| Crystal | Space group | System | experiment | Theory | Remark | Result |
|---|---|---|---|---|---|---|
| LiC2O2 | C2/m | - | - | r2SCAN | - | volume 11.0 Å³ per atom |
| ordered Sr0.75Ca0.25S | Cmmm | - | - | HSE06 | - | calculated band gap E_g 3.44 eV |
| Cr7Ir | I4/mmm | - | - | LDA | doubtful | mean density of states in a window of roughly ±0.2 eV centred on E_F 1.089 states/eV per atom; spin polarization near E_F 41.69 %; highest spin magnetic moment among all atomic sites 1.175 Bohr magnetons |
| Ba2AlTaO6 | Fm-3m | - | - | rSCAN | - | formation enthalpy -3.35 eV/atom |
| Ti2NbPt | Fm-3m | - | - | HISS+SOC | - | calculated band gap E_g 0.00 eV |
| 3R-CuGaO2 | - | +0.5% (10-10) biaxial strain | unstrained CuGaO2 (Pna21): band gap 1.47 eV (powder, diffuse reflectance absorption edge) | SCAN | - | calculated minimum direct band gap 2.106 eV |
| Ba4SbBiO | I4mm | - | - | r2SCAN | - | volume 37.4 Å³ per atom |
| HfRuIr6 | P4/mmm | - | - | PBEsol | - | resistivity ρ at 300 K 15.1 μΩ cm |